Calculated properties

In the lab, unstrained SiC (6-layer polytype, P63mc) shows a volume of 10.36 Å³/atom (diffraction). According to DFT-PBEsol, 6H-SiC (space group P63mc) (under biaxial strain of -1% in the (10-10) plane) has an atomic volume of 10.2 Å³/atom.